{"formula": "KCuFeF6", "sg": "P4/nmm, No. 129", "xc": "r²SCAN+U", "net moment [μB/atom]": 0.00}
{"formula": "Mg38O38S3", "sg": "P2, No. 3", "xc": "r²SCAN+rVV10", "volume [Å³/atom]": 9.9}
{"formula": "Rb2TcI6", "sg": "Fm-3m", "xc": "DFT (r2SCAN)", "net moment [μB/atom]": 0.00}
{"formula": "KLaCo4P4", "sg": "P4/mmm, No. 123", "case": "no spin", "xc": "DFT (r2SCAN)", "energy of formation [eV/atom]": -0.77}
{"formula": "monoclinic Gd2O3", "sg": "C2/m", "xc": "r²SCAN+rVV10", "largest atomic moment [μB]": 6.85, "magnetisation [T]": 0.00, "lead of parallel spins over the best other order [meV per magnetic atom]": -5}
{"formula": "CaMgSi", "sg": "Pnma", "xc": "hybrid DFT (HSE06)", "calculated least direct gap [eV]": 0.32, "experimental value": "band gap = 0.26 eV (photoemission)"}
{"formula": "BaPtF4", "sg": "I4/mcm, No. 140", "xc": "DD-r²SCANH with spin-orbit coupling", "calculated band gap [eV]": 6.61}
{"formula": "Nb5Si3", "sg": "I4/mcm, No. 140", "xc": "DFT (r2SCAN)", "density [g/cm³]": 7.13, "energy above competing phases [meV/atom]": 44, "cohesive energy [eV/atom]": 6.46, "states at Fermi level [per eV per atom]": 0.47, "experimental value": "density = 7.16 g/cm³"}
{"formula": "BiMn5Te8", "sg": "P3m1, No. 156", "xc": "hybrid DFT (HSE06)", "calculated least direct gap [eV]": 1.01}
{"formula": "K2PtTe2", "sg": "Immm", "xc": "hybrid DFT (HSE06)", "calculated least direct gap [eV]": 2.17}
{"formula": "AcIr4B4", "sg": "P42/n, No. 86", "xc": "DFT (r2SCAN)", "density [g/cm³]": 14.28, "energy above competing phases [meV/atom]": -2, "cohesive energy [eV/atom]": 6.89, "states at Fermi level [per eV per atom]": 0.27}
{"formula": "MnB", "sg": "I41/amd", "xc": "DFT-PBE", "largest atomic moment [μB]": 1.65, "magnetisation [T]": 1.17, "size of the spin polarisation at Fermi level [%]": 26, "lead of parallel spins over the best other order [meV per magnetic atom]": 2, "experimental value": "MnB (Pnma): saturation moment per atom = 0.96 μB (0 K)"}
{"formula": "CsYZnTe3", "sg": "R3m, No. 160", "xc": "DFT (r2SCAN)", "energy of formation [eV/atom]": -1.26}
{"formula": "BaI8", "sg": "C2/m, No. 12", "xc": "DFT-PBE", "density [g/cm³]": 1.66, "cohesive energy [eV/atom]": 1.96}
{"formula": "KRh2Te2", "sg": "I4/mmm, No. 139", "case": "no spin", "xc": "r²SCAN+rVV10", "density [g/cm³]": 6.80, "cohesive energy [eV/atom]": 4.02, "states at Fermi level [per eV per atom]": 0.638}
{"formula": "Fe2Ga3S7", "sg": "P1, No. 1", "xc": "r²SCAN+rVV10", "calculated band gap [eV]": 0.14}
{"formula": "NiReO3", "sg": "P-31c, No. 163", "xc": "r²SCAN+U", "volume [Å³/atom]": 10.0}
{"formula": "NaTlIn", "sg": "P63mc", "xc": "DFT (r2SCAN)", "calculated band gap [eV]": 0.00}
{"formula": "CuCoF6", "sg": "P2/c, No. 13", "xc": "r²SCAN+U", "energy of formation [eV/atom]": -1.90}
{"formula": "WC", "sg": "P63/mmc, No. 194", "xc": "DFT (r2SCAN)", "density [g/cm³]": 15.50, "cohesive energy [eV/atom]": 7.73, "states at Fermi level [per eV per atom]": 0.308, "experimental value": "WC (P-6m2): cohesive energy = 376 kcal/mol; WC (hexagonal, P-6m2): density = 15.5 g/cm³"}
{"formula": "MnSiB", "sg": "Cmcm, No. 63", "xc": "DFT (r2SCAN)", "shear modulus [GPa]": 134, "Young's modulus [GPa]": 320}
{"formula": "ScZr2Si2", "sg": "P4/mbm", "xc": "DFT (r2SCAN)", "volume [Å³/atom]": 18.8}
{"formula": "KScO2", "sg": "R-3m, No. 166", "xc": "DFT (r2SCAN)", "density [g/cm³]": 3.53, "cohesive energy [eV/atom]": 5.66, "experimental value": "density = 3.46 g/cm³ (α-NaFeO2 type, powder)"}
{"formula": "Mn2WSi", "sg": "Fm-3m, No. 225", "xc": "DFT-PBE", "bulk modulus [GPa]": 276}